SrH2SeS [P3m1, #156] by PET-MAD-S 1.6+D3(BJ) (machine-learned potential) => cell volume per atom 22.9 Å3/atom
CaGeIn4O8 [R3m] by SevenNet-0 (machine-learned potential) => cell volume per atom 14.6 Å3/atom
Hf2ZnGa intermetallic [Amm2, #38] by DFT-r2SCAN => cell volume per atom 18.2 Å3/atom
beryllium zinc sulfide Be4ZnS5 [R3m, #160] by DFT-PBEsol => cell volume per atom 15.1 Å3/atom
AuTaF6 [P42/mcm] by DFT-PBEsol => cell volume per atom 15.1 Å3/atom
Sc2Sr3O5S [P4/mmm, #123] by PET-MAD-S 1.6 (machine-learned potential) => cell volume per atom 16.2 Å3/atom
rhodium gallium sulfide RhGaS [Pmn21, #31] by rMS-RPBEl => cell volume per atom 16.2 Å3/atom
antiperovskite CuCo3N by LAK => cell volume per atom 11.0 Å3/atom
tantalum niobium molybdenum carbide TaNb3Mo2C3 [P3m1, #156] by r²SCAN+rVV10+SOC => cell volume per atom 13.4 Å3/atom
niobium tungsten molybdenum carbide NbW2MoC4 [Cmm2, #35] by PET-OMat-S (machine-learned potential) => cell volume per atom 10.8 Å3/atom
ordered Hg0.4Zn0.6S0.2Se0.8 [R3m, #160] by DFT-HSE06 => cell volume per atom 24.9 Å3/atom
vanadium boride VB [Pnma, #62] by SevenNet-0 (machine-learned potential) => cell volume per atom 9.2 Å3/atom [experiment: VB (Cmcm): volume 9.43 Å³/atom (diffraction)]
GaInAlBSb2As2 [Pm, #6] by DFT-PBEsol => cell volume per atom 24.1 Å3/atom
Nb2Co3Ni3 intermetallic [C222, #21] by MS0 => cell volume per atom 12.1 Å3/atom
vanadium antimonide VSb2 [I4/mcm, #140], under biaxial strain of -2% in the (110) plane by r²SCAN+D3(BJ) => cell volume per atom 19.0 Å3/atom [experiment: unstrained VSb2 (I4/mcm): volume 20.18 Å³/atom (293 K, diffraction)]
HfMoGe2 [R-3m] by DFT-PBEsol => cell volume per atom 17.7 Å3/atom
NbPd intermetallic [P4/nmm, #129] by MS-B86bl => cell volume per atom 16.4 Å3/atom
SrCdBiF [P4/nmm], +2% uniaxial strain along [110] by DFT-r2SCAN => cell volume per atom 24.7 Å3/atom
ordered In0.5Ga0.5AsO4 [C2, #5] by DFT (LDA) => cell volume per atom 13.7 Å3/atom
B2 AlRu [Pm-3m, #221] by LAK => cell volume per atom 13.6 Å3/atom [experiment: volume 13.39 Å³/atom (diffraction)]
Mg2La2Pd intermetallic [I4/mmm, #139], under biaxial strain of -1.5% in the (001) plane by DFT-HSE06 => cell volume per atom 27.1 Å3/atom
ordered Ta0.5Nb0.5Ga [Pm, #6] by DFT-PBEsol => cell volume per atom 16.1 Å3/atom
La3AuGa2 intermetallic [P4/mmm, #123], under biaxial strain of -1.5% in the (001) plane by DFT-r2SCAN => cell volume per atom 26.6 Å3/atom
GaAl3As4 [P3m1] by PET-OMAD-S (machine-learned potential) => cell volume per atom 22.9 Å3/atom